Calculated properties

[r2SCAN+rVV10 with independent particles and HSE06's gap] CuAlF6 (space group R-3), gap: HSE06, wavelength: 589, thickness: 500: polarization anisotropy of the absorption onset = 0.00 eV, absorption coefficient at 589 nm = 0.00 per μm, photovoltaic efficiency limit for an absorber thickness of 500 nm = 0.1 %, IPA optical dielectric constant = 2.76, Vd = 14.7
[r2SCAN+U with independent particles and HSE06's gap] Ca12Ti11H2O33 (space group P1), gap: HSE06, wavelength: 589, thickness: 500: polarization anisotropy of the absorption onset = 0.21 eV, absorption coefficient at 589 nm = 0.00 per μm, photovoltaic efficiency limit for an absorber thickness of 500 nm = 0.3 %, IPA optical dielectric constant = 4.67, Vd = 18.6
[r2SCAN+U with independent particles and HSE06's gap] NaLiCa2Mn2V4(PO4)6 (space group P1), gap: HSE06, wavelength: 589, thickness: 500: polarization anisotropy of the absorption onset = 0.38 eV, absorption coefficient at 589 nm = 0.00 per μm, photovoltaic efficiency limit for an absorber thickness of 500 nm = 0.9 %, IPA optical dielectric constant = 3.00, Vd = 42.8
[r2SCAN with independent particles and HSE06's gap] orthorhombic yttrium fluoride, gap: HSE06, wavelength: 589, thickness: 500: polarization anisotropy of the absorption onset = 0.13 eV, absorption coefficient at 589 nm = 0.00 per μm, photovoltaic efficiency limit for an absorber thickness of 500 nm = 0.0 %, IPA optical dielectric constant = 2.45, Vd = 102.5 [measured: electronic permittivity = 2.289 (along a, 295 K, polarized infrared reflectance)]
[r2SCAN+rVV10 with independent particles and HSE06's gap] Tm7P3S6 (space group P-31m), gap: HSE06, wavelength: 589, thickness: 500: polarization anisotropy of the absorption onset = 0.17 eV, absorption coefficient at 589 nm = 0.00 per μm, photovoltaic efficiency limit for an absorber thickness of 500 nm = 7.7 %, IPA optical dielectric constant = 7.88
[r2SCAN with independent particles and G0W0's gap] Rb2Si4O9 (space group P63/m), gap: G0W0, wavelength: 193, thickness: 500: polarization anisotropy of the absorption onset = 0.34 eV, absorption coefficient at 193 nm = 0.00 per μm, photovoltaic efficiency limit for an absorber thickness of 500 nm = 0.0 %, IPA optical dielectric constant = 2.48, Vd = 111.1
[r2SCAN with independent particles and HSE06's gap] LaMgBePN4 (space group P1), gap: HSE06, wavelength: 589, thickness: 500: polarization anisotropy of the absorption onset = 0.12 eV, absorption coefficient at 589 nm = 0.00 per μm, photovoltaic efficiency limit for an absorber thickness of 500 nm = 0.1 %, IPA optical dielectric constant = 5.03, Vd = 25.6
[r2SCAN with independent particles and HSE06's gap] silver mercury vanadium oxide (AgHgVO4) (space group C2/c), gap: HSE06, wavelength: 352, thickness: 500: polarization anisotropy of the absorption onset = 0.33 eV, absorption coefficient at 352 nm = 8.04 per μm, photovoltaic efficiency limit for an absorber thickness of 500 nm = 3.6 %, IPA optical dielectric constant = 4.83, Vd = 15.3
[r2SCAN+rVV10 with independent particles and HSE06's gap] potassium thulium zirconium selenide (KTmZrSe4) (space group P2/c), gap: HSE06, wavelength: 589, thickness: 500: polarization anisotropy of the absorption onset = 0.18 eV, absorption coefficient at 589 nm = 0.00 per μm, photovoltaic efficiency limit for an absorber thickness of 500 nm = 10.7 %, IPA optical dielectric constant = 6.29
[r2SCAN with independent particles and HSEsol's gap] gallium lead tin antimonide (Ga15PbSnSb15) (space group Cm), gap: own, wavelength: 589, thickness: 500: polarization anisotropy of the absorption onset = 0.04 eV, absorption coefficient at 589 nm = 34.71 per μm, photovoltaic efficiency limit for an absorber thickness of 500 nm = 5.1 %, IPA optical dielectric constant = 15.75
[r2SCAN with independent particles and HSEsol's gap] magnesium cadmium tin selenide (Mg5Cd24SnSe30) (space group C2), gap: own, wavelength: 589, thickness: 500: polarization anisotropy of the absorption onset = 0.00 eV, absorption coefficient at 589 nm = 3.24 per μm, photovoltaic efficiency limit for an absorber thickness of 500 nm = 19.6 %, IPA optical dielectric constant = 6.15
[r2SCAN+U with independent particles and HSE06's gap] zinc iron rhodium oxide (Zn2Fe3RhO8) (space group R-3m), gap: HSE06, wavelength: 589, thickness: 500: polarization anisotropy of the absorption onset = 0.10 eV, absorption coefficient at 589 nm = 0.00 per μm, photovoltaic efficiency limit for an absorber thickness of 500 nm = 11.6 %, IPA optical dielectric constant = 5.04
[r2SCAN with independent particles and HSE06's gap] Ti12O23(O2) (space group Cm), gap: HSE06, wavelength: 589, thickness: 500: polarization anisotropy of the absorption onset = 0.49 eV, absorption coefficient at 589 nm = 0.00 per μm, photovoltaic efficiency limit for an absorber thickness of 500 nm = 0.0 %, IPA optical dielectric constant = 4.94, Vd = 21.9
[r2SCAN with independent particles and HSE06's gap] Li3Ca2PN4 (space group P21), gap: HSE06, wavelength: 589, thickness: 500: polarization anisotropy of the absorption onset = 0.50 eV, absorption coefficient at 589 nm = 0.00 per μm, photovoltaic efficiency limit for an absorber thickness of 500 nm = 0.2 %, IPA optical dielectric constant = 4.34, Vd = 22.4
[r2SCAN+rVV10 with independent particles and HSE06's gap] CsYS2 (space group R-3m), gap: HSE06, wavelength: 589, thickness: 500: polarization anisotropy of the absorption onset = 0.02 eV, absorption coefficient at 589 nm = 0.00 per μm, photovoltaic efficiency limit for an absorber thickness of 500 nm = 0.5 %, IPA optical dielectric constant = 4.66, Vd = 16.1
[r2SCAN+rVV10 with independent particles and G0W0's gap] TiTaV2O9I (space group P4/n), gap: G0W0, wavelength: 589, thickness: 500: polarization anisotropy of the absorption onset = 0.39 eV
[r2SCAN+rVV10 with independent particles and HSE06's gap] Cu2SiSe3 (space group Cmc21), gap: HSE06, wavelength: 589, thickness: 500: polarization anisotropy of the absorption onset = 0.09 eV, absorption coefficient at 589 nm = 4.74 per μm, photovoltaic efficiency limit for an absorber thickness of 500 nm = 24.8 %, IPA optical dielectric constant = 8.54
[r2SCAN+rVV10 with independent particles and G0W0's gap] Cd(OH)Cl (cadmium hydroxychloride) (space group P63mc), gap: G0W0, wavelength: 589, thickness: 500: polarization anisotropy of the absorption onset = 0.68 eV, absorption coefficient at 589 nm = 0.00 per μm, photovoltaic efficiency limit for an absorber thickness of 500 nm = 0.0 %, IPA optical dielectric constant = 3.17, Vd = 48.9
[r2SCAN with independent particles and HSE06's gap] lithium strontium bismuth telluride (LiSr4BiTe3) (space group Pbcm), gap: HSE06, wavelength: 589, thickness: 500: polarization anisotropy of the absorption onset = 0.10 eV, absorption coefficient at 589 nm = 0.25 per μm, photovoltaic efficiency limit for an absorber thickness of 500 nm = 15.3 %, IPA optical dielectric constant = 6.37
[r2SCAN with independent particles and r2SCAN's gap] chalcopyrite-type zinc germanium phosphide, gap: own, wavelength: 589, thickness: 500: polarization anisotropy of the absorption onset = 0.07 eV, absorption coefficient at 589 nm = 2.18 per μm, photovoltaic efficiency limit for an absorber thickness of 500 nm = 15.9 %, IPA optical dielectric constant = 10.82 [measured: electronic permittivity = 10.07 (chalcopyrite)]
[r2SCAN+rVV10 with independent particles and HSE06's gap] titanium tin oxide (TiSn5O12) (space group P2/c), gap: HSE06, wavelength: 589, thickness: 500: polarization anisotropy of the absorption onset = 0.46 eV, absorption coefficient at 589 nm = 0.00 per μm, photovoltaic efficiency limit for an absorber thickness of 500 nm = 0.0 %, IPA optical dielectric constant = 4.10, Vd = 29.4
[r2SCAN+U with independent particles and HSE06's gap] magnesium nickel tantalum oxide (Mg2Ni2Ta2O9) (space group P-3c1), gap: HSE06, wavelength: 589, thickness: 500: polarization anisotropy of the absorption onset = 0.08 eV, absorption coefficient at 589 nm = 0.00 per μm, photovoltaic efficiency limit for an absorber thickness of 500 nm = 0.0 %, IPA optical dielectric constant = 4.03, Vd = 36.6